tetrataenite (NiFe), under 6 GPa pressure by EAM (force field) -> volume 10.1 Å³/atom; vs experiment: NiFe (P4/mmm) at ambient pressure: volume 11.49 Å³/atom (diffraction)